Computed values

At the HSE06@PBE level, CaZn5O6 in P31m, trigonal shows a calculated electronic band gap of 2.87 eV.

At the DFT-LDA level, ReMoO6 in P4212 shows a calculated electronic band gap of 0.00 eV.

At the HSEsol level, CuSnP2 in I-42d, tetragonal shows a calculated electronic band gap of 0.00 eV.

According to DFT (PBEsol), HfZr2NbO8 in P-4m2, tetragonal (+3% axial strain in the [100] direction) has a calculated electronic band gap of 0.00 eV.

According to PBE0@PBE, an isolated sheet of MoSe2 (isotropic in-plane strain of +2%) has a calculated electronic band gap of 2.64 eV.

At the HSE06@PBE level, LaTaO4 in P-4m2 shows a calculated electronic band gap of 3.93 eV.

At the DFT (PBEsol) level, BaCaHf2O6 in P4/mmm, tetragonal shows a calculated electronic band gap of 3.63 eV.

In experiments on unstrained BaZnOS (Cmcm), the band gap is 3.9 eV (powder, diffuse reflectance). At the DFT-LDA level, BaZnOS in Cmcm, orthorhombic (-3% axial strain in the [100] direction) shows a calculated electronic band gap of 2.06 eV.